Cu1 Mo1 [P4/mmm] by PBE => electronic density of states near the Fermi level (within about 0.2 eV) 0.726 states/eV per atom, average Fermi velocity 5.510 10⁵ m/s, Voigt–Reuss–Hill shear modulus 53.37 GPa, polycrystalline Young's modulus (Hill) 146.8 GPa, C11 344.9 GPa, C12 118.7 GPa
S2 Sb2 Sn1 Te2 [R3m] by rev-vdW-DF2 => mean atomic volume 28.0 A^3/atom
I2 S1 Sb2 Se1, sheet, in-plane εxx = εyy = +3% by PBEsol+D3(BJ) => ionization potential 5.85 eV
Co1 O4 Sr1 Y1 [Cmmm], Amm2 ordered phase, 67% dissimilar pairs by r2SCAN (remark: doubtful) => electronic density of states near the Fermi level (within about 0.4 eV) 0.221 states/eV per atom, spin polarization around the Fermi energy -69.07 %, maximum local spin moment 2.744 Bohr magnetons
hafnium silicate [Fmmm], +2.4% equibiaxial strain in (100) by PBEsol => computed direct band gap 3.982 eV
cubic potassium hexachlorotellurate, external pressure of 1 GPa by PBEsol (remark: doubtful) => reciprocal of the direction-averaged inverse hole effective mass 1.652 m0
Cu2 P2 Zr1 [P-3m1] by LDA => electronic density of states near the Fermi level (within about 0.2 eV) 0.141 states/eV per atom
B20 manganese monosilicide, +3% biaxial strain parallel to (111), zero out-of-plane strain by PBE => magnetic moment per atom 0.50 μB per atom; vs experimental value: unstrained MnSi (cubic B20, P213): saturation moment per atom 0.2 μB (single crystal, SQUID magnetometry)
B1 Bi2 Ga1 [P3m1], +1.6% biaxial strain parallel to (0001), zero out-of-plane strain by PBE => electronic density of states near the Fermi level (within about 0.2 eV) 0.230 states/eV per atom, direction-averaged in-plane stress σip (positive for tension) 1.624 GPa
Ga3 N4 Y1 [Cmmm] by PBE => DOS at EF 0.054 states/eV per atom
Sn2SSe [P21/m] by r2SCAN => computed bandgap 0.62 eV
Si8 Ti7 Zr1 [Pmmm] by PET-MAD-S 1.6 (machine-learned potential) => mean atomic volume 15.0 A^3/atom
S1 Se1 Sn1 [P-3m1], +1.5% equibiaxial strain in (0001) by PBE+D3(BJ) => electron band mass 0.31 m0
C3 Nb2 Ta1 [I4/mmm] by SevenNet-l3i5 (machine-learned potential) => frequency of the lowest Γ-point optical mode (negative values denote imaginary frequencies) 111.3 cm^-1
Mo3 N4 Zr1 [P-3m1], external pressure of 12 GPa by r2SCAN => mean atomic volume 10.1 A^3/atom
CsHgAs3O6 [R3], +2% biaxial strain in the (0001) plane by PET-OMat-S (machine-learned potential) => mean atomic volume 22.3 A^3/atom